When ZrTe (P-6m2) is measured, the volume is 23.68 Å³/atom (diffraction). OFR2 predicts that hexagonal ZrTe (space group P-6m2, No. 187) has a volume of 23.7 Å³/atom.
When CdSe (P63mc) is measured, the volume is 28.05 Å³/atom (diffraction). rev-vdW-DF2 predicts that hexagonal CdSe (space group P63/mmc, No. 194) (started as C2/m) has a volume of 27.7 Å³/atom.
SevenNet-0 (machine-learned potential) gives monoclinic AlRh (space group C2/m, No. 12) a volume of 15.1 Å³/atom.
PBEsol gives monoclinic W2As3 (space group C2/m, No. 12) a volume of 17.1 Å³/atom.
r²SCAN predicts that tetragonal Mn5Fe2Ni7 (space group P4/mmm, No. 123) (+3.6% biaxial strain in the (001) plane) has a volume of 12.7 Å³/atom.
r²SCAN gives orthorhombic Sn2Hg6Se6TeS (space group Imm2, No. 44) a volume of 24.7 Å³/atom.
HSE06 gives rhombohedral InGaZnO4 (space group R3m, No. 160) (+1.5% biaxial strain in the (10-10) plane) a volume of 11.9 Å³/atom.
PBEsol predicts that orthorhombic Ag3Cu3Sn2 (space group Pmmm, No. 47) has a volume of 16.1 Å³/atom.
Experiment gives NbN (Fm-3m) a volume of 10.57 Å³/atom (diffraction). r²SCAN gives NbN (space group Cmcm) a volume of 10.8 Å³/atom.
rVV10 gives triclinic C5H5NTe3 (space group P-1, No. 2) a volume of 15.1 Å³/atom.
MACE-MPA-0 (machine-learned potential) predicts that orthorhombic Gd3Cd7 (space group Cmmm, No. 65) has a volume of 24.7 Å³/atom.
SG4 gives cubic Pd3Si (space group Pm-3m, No. 221) a volume of 13.9 Å³/atom.
r²SCAN predicts that tetragonal Cd4MnS4Se (space group I-4, No. 82) (no spin) has a volume of 24.4 Å³/atom.
PBEsol predicts that Y3Mn4Ge4 (space group Immm) has a volume of 17.2 Å³/atom.
PET-OMAD-S+D3(BJ) (machine-learned potential) gives AlGa3S4Cl4 (space group Cm) a volume of 22.1 Å³/atom.
r2SCAN+D3(BJ) predicts that In3Se4 (space group R-3m) (-1.2% uniaxial strain along [1-100]) has a volume of 25.1 Å³/atom.
WC predicts that CaLaPt2Ni6B2 (space group P6/mmm) (+1% biaxial strain in the (0001) plane) has a volume of 13.5 Å³/atom.
rev-vdW-DF2 gives trigonal Hf4ZrS6Se4 (space group P3m1, No. 156) a volume of 23.2 Å³/atom.
MACE-MPA-0 (machine-learned potential) gives rhombohedral Fe4CoAl2 (space group R-3m, No. 166) a volume of 11.9 Å³/atom.
GFN1-xTB (tight binding) gives spinel ZnGa2O4 (space group Fd-3m) (+1.5% biaxial strain in the (001) plane) a volume of 11.8 Å³/atom.
As measured, unstrained Cu2NiSn (Fm-3m) has a volume of 13.26 Å³/atom (diffraction). r2SCAN+rVV10 predicts that tetragonal Cu2NiSn (space group P4/mmm, No. 123) (-3% uniaxial strain along [110]) has a volume of 13.1 Å³/atom.
PBEsol predicts that TaPb2 (space group Fddd) (+2% uniaxial strain along [010]) has a volume of 23.8 Å³/atom.
SG4 predicts that monoclinic CuCaAlSe3 (space group Cm, No. 8) has a volume of 24.9 Å³/atom.
r²SCAN predicts that triclinic Cu2Ga2STe3 (space group P1, No. 1) has a volume of 24.9 Å³/atom.
PBEsol gives PuGa2 (space group P6/mmm) (+0.75% biaxial strain in the (11-20) plane) a volume of 19.3 Å³/atom.
Measurements on unstrained TaRu (P4/mmm) find a volume of 15.96 Å³/atom (diffraction). LDA predicts that TaRu (space group P4/mmm) (+0.5% biaxial strain in the (100) plane) has a volume of 15.3 Å³/atom.
PBEsol predicts that monoclinic Sr2ZrNbO6 (space group C2/m, No. 12) has a volume of 13.3 Å³/atom.
PBEsol predicts that cubic CsRbCdNiF6 (space group F-43m, No. 216) (no spin) has a volume of 15.4 Å³/atom.
PBEsol predicts that tetragonal Co4IrRhSi2 (space group P-4m2, No. 115) has a volume of 11.6 Å³/atom.
In experiments on Ta (P-421m), the volume is 18.41 Å³/atom (diffraction). optB88-vdW predicts that cubic Ta (space group Fm-3m, No. 225) has a volume of 18.7 Å³/atom.
Experiment gives CF4 (C2/c) at ambient pressure a volume of 13.32 Å³/atom (diffraction). HSE06+D3 gives α-CF4 (space group C2/c, No. 15) (at 2 GPa) a volume of 11.3 Å³/atom.
LDA gives trigonal LaBiCu2O4 (space group P-3m1, No. 164) a volume of 17.0 Å³/atom.